Simulation summary

When CuF2 (space group P42/mnm) is calculated with PBEsol, the total magnetic moment per atom is 0.33 μB per atom.
When monoclinic ordered W$_{0.5}$Mo$_{0.5}$Ge$_{0.5}$Si$_{1.5}$ (space group Pm) (+1% biaxial strain in the (001) plane) is calculated with PBEsol, the density of electronic states g(E) within roughly 0.4 eV on either side of the Fermi level is 0.151 states/eV per atom, the strain energy per atom is 3.920 meV/atom and the mean biaxial stress (tension positive) is 4.662 GPa.
When hexagonal CoCu (space group P-6m2) is calculated with SevenNet-l3i5 (machine-learned potential), the G$_H$ is 67.54 GPa, the Young's modulus (Voigt–Reuss–Hill average) is 182.0 GPa, the elastic stiffness coefficient c$_{11}$ is 291.4 GPa, the elastic stiffness coefficient c$_{12}$ is 172.7 GPa, the elastic stiffness coefficient c$_{13}$ is 117.0 GPa and the elastic stiffness coefficient c$_{33}$ is 396.2 GPa.
We ran PBE+D4 on LiCaAlAs2 (space group Pmmm) and found that its formation energy is -0.20 eV atom⁻¹.
We ran CHGNet 0.3.0 (machine-learned potential) on an atomically thin sheet of VCrCl$_6$ (+0.75% biaxial strain in its plane) and found that its strain energy per atom is 0.309 meV/atom and its mean in-plane 2D stress (positive = tensile) is 0.164 N/m.
We ran PBE on orthorhombic PNbO$_4$ (space group Cmcm) and found that its wavenumber of the lowest-lying optical phonon at the Brillouin zone centre (negative if imaginary) is -277.4 cm-1.
When cubic SrF2 (space group Fm-3m) is calculated with SCAN, the CBM effective mass is 0.52 m_0.
When cubic Zn$_4$OsN$_4$ (space group P-43m) is calculated with PET-OMat-S (machine-learned potential), the formation energy is 0.49 eV atom⁻¹.
When NaLiO (space group F-43m) is calculated with PBE, the cell volume per atom is 11.9 Å^3/atom.
When trigonal GeSSe (space group P3m1) (-2.4% biaxial strain in the (0001) plane) is calculated with SevenNet-l3i5+D3(BJ) (machine-learned potential), the cell volume per atom is 19.7 Å^3/atom.
We ran PBE on wurtzite SiGe (space group P63mc) and found that its G$_H$ is 55.04 GPa, its Young's modulus (Voigt–Reuss–Hill average) is 132.6 GPa, its structural energy difference relative to the P3m1 form is 11.75 meV/atom, its Voigt-Reuss-Hill Poisson ratio ν$_{VRH}$ is 0.204 and its empirical Vickers hardness estimate is 8.312 GPa.
When PtS (space group P42/mmc) (+1.5% biaxial strain in the (001) plane) is calculated with PBE, the cell volume per atom is 19.4 Å^3/atom. As measured, unstrained PtS (P42/mmc) has a volume of 18.36 Å³/atom (diffraction).